PBEsol gives triclinic ordered Ge0.5Sn0.5Si2N4 (P1, No. 1) (uniaxially strained by -2.4% along [100]) a unit cell dimension a of 5.636 angstrom, a length of lattice vector b of 5.809 angstrom, a c-axis lattice parameter of 5.825 angstrom, a ρ of 4.665 g/cc, a mean nearest-neighbour distance of 1.753 angstrom and a shortest Si nearest-neighbour distance of 1.695 angstrom.
RPBE gives trigonal HfSSe3V (P3m1, No. 156) (uniaxially strained by +2% along [11-20]) a net magnetization of 0.18 Bohr magnetons per atom.
LDA gives monoclinic ordered HfMoS1.5Te2.5 (Pm, No. 6) an electronic density of states near the Fermi level (within about 0.4 eV) of 0.414 states/eV per atom.
PET-OMat-S (machine-learned potential) predicts that Cd3ZnSSe3 (R3m) has an elastic tensor component C44 of 15.91 GPa, a ν (Hill average) of 0.333, a longitudinal wave speed c_L in a polycrystal of 3.785 km/s, a S-wave velocity of the polycrystalline material of 1.896 km/s and a Debye temperature derived from elastic moduli of 210.4 K.
r2SCAN+rVV10 gives trigonal Te2Zr (P-3m1, No. 164) ((0001) in-plane biaxial strain of +2.25%) a lowest optical phonon frequency at Γ (imaginary shown as negative) of 103.3 1/cm.
PBE0 gives cubic INa (Fm-3m, No. 225) ((111) in-plane biaxial strain of -1%) a calculated electronic band gap of 5.45 eV. In experiments on unstrained INa (Fm-3m), the band gap is 5.8 eV.
LDA gives rhombohedral N2PbTi (R-3m, No. 166) a heat of formation of -0.75 eV per atom.
LDA gives HfO2 (P42/nmc) (at 12 GPa) a unit cell dimension a of 3.481 angstrom, a c-axis lattice parameter of 4.968 angstrom, a ρ of 11.61 g/cc, a mean nearest-neighbour distance of 2.048 angstrom, a shortest O nearest-neighbour distance of 2.048 angstrom and a longest center-to-vertex distance in the O coordination polyhedron of 2.484 angstrom. In the lab, HfO2 (phase not stated) at ambient pressure shows a density of 10.2 g/cm³.
PBE gives scheelite-type SrMoO4 (I41/a) (+3% uniaxial strain along [001]) a calculated electronic band gap of 3.72 eV.
PET-MAD-S 1.6 (machine-learned potential) predicts that wurtzite InAs (P63mc) has a volume of 28.4 Å^3/atom. In experiments on InAs (F-43m), the volume is 27.79 Å³/atom (diffraction).
PBE0@PBE gives a nanosheet of As2Se3 (uniaxially strained in-plane by +1.2%, normal to a shortest lattice vector) an E_vac − E_VBM of 5.89 eV.
PBE+U predicts that trigonal Mn2O9Ta2V2 (P-3c1, No. 165) has a volume of 11.9 Å^3/atom.
PW91 gives a nanosheet of Bi2GeTe4 (remark: without LO-TO splitting) a top zone-centre optical mode of 145 1/cm.
r2SCAN predicts that cubic Cu2FeH6 (Fm-3m, No. 225) has a net magnetization of 0.18 Bohr magnetons per atom.
r2SCAN predicts that Nb2HfN3 (Immm) (at 3 GPa) has a volume of 11.0 Å^3/atom.
PBEsol predicts that rhombohedral InO4ScZn (R3m, No. 160) ((0001) in-plane biaxial strain of +0.5%) has a strain energy of 0.549 meV per atom and an average of the two in-plane principal stresses (tension taken as positive) of 1.584 GPa.